First-principles data

Calculations on orthorhombic tantalum oxide (Ta$_2$O$_5$) in #25 with optB88-vdW yield a calculated smallest direct gap of 2.608 eV. In experiments on Ta2O5 (Amm2), the band gap is 4.0 eV (powder, diffuse reflectance).
Calculations on tetragonal S$_2$Si with HSE06 hybrid DFT yield a calculated smallest direct gap of 3.880 eV.
Calculations on YAl7N8 in P4/mmm (at 4.5 GPa) with vdW-DF-cx yield a calculated smallest direct gap of 0.307 eV.
Calculations on monoclinic zirconium sulfide (ZrS$_3$) in #11 with GW (G0W0@PBE) yield a calculated smallest direct gap of 2.103 eV. As measured, ZrS3 (P21/m) has a smallest direct gap of 2.57 eV (ZrSe3 type, single crystal, E perpendicular to b, optical absorption).
With HSE06 hybrid DFT, we obtain for trigonal Cd$_2$STe in #156 a calculated smallest direct gap of 0.875 eV.
With GW (G0W0@PBE), we obtain for trigonal calcium cadmium phosphide (CaCd$_2$P$_2$) in #164 (pressure: 6 GPa) a calculated smallest direct gap of 1.716 eV. Experimentally, CaCd2P2 (P-3m1) at ambient pressure has a band gap of 1.58 eV (powder, photoluminescence).
With DFT (PBEsol), we obtain for tetragonal yttrium aluminum oxide (YAlO$_3$) in #140 a calculated smallest direct gap of 3.619 eV.
With GLLB-SC, we obtain for monoclinic calcium cadmium zinc oxide (CaCd$_2$ZnO$_4$) in #6 (shear strain of +3.6% between the [010] and [001] directions) a calculated smallest direct gap of 2.238 eV.